{"formula": "TlRbPb2I6", "sg": "P4/mmm, No. 123", "xc": "DFT (PBEsol)", "E_form [eV atom⁻¹]": -0.86}
{"formula": "ordered Hg0.8Cd0.2Se0.2Te0.8", "sg": "R3m, No. 160", "xc": "DFT (PBEsol)", "E_form [eV atom⁻¹]": -0.17}
{"formula": "alpha-CsPbI3", "sg": "Pm-3m, No. 221", "xc": "SevenNet-0 (machine-learned potential)", "E_form [eV atom⁻¹]": -1.14, "experimental value": "CsPbI3 (Pnma): formation enthalpy = -538.9 kJ/mol (solution calorimetry in DMSO)"}
{"formula": "ZrSiO4", "sg": "P2_12_12, No. 18", "xc": "MS2", "remark": "doubtful: it includes the strain energy of another functional's geometry", "E_form [eV atom⁻¹]": -3.01, "experimental value": "ZrSiO4 (zircon, I41/amd): formation enthalpy = -2033.4 kJ/mol"}
{"formula": "Fe3RuPtNi", "sg": "P3m1, No. 156", "xc": "MACE-MPA-0 (machine-learned potential)", "remark": "not the ground state", "E_form [eV atom⁻¹]": 0.05}
{"formula": "LiCaHfNbO6", "sg": "F-43m, No. 216", "xc": "DFT (PBEsol)", "E_form [eV atom⁻¹]": -2.92}
{"formula": "LaLuFe2O6", "sg": "R32, No. 155", "xc": "DFT (r2SCAN)", "remark": "doubtful: it includes the strain energy of another functional's geometry", "E_form [eV atom⁻¹]": -2.64}
{"formula": "Mo2Se3S", "case": "sheet", "xc": "revPBE", "remark": "doubtful: it includes the strain energy of another functional's geometry", "E_form [eV atom⁻¹]": -0.69}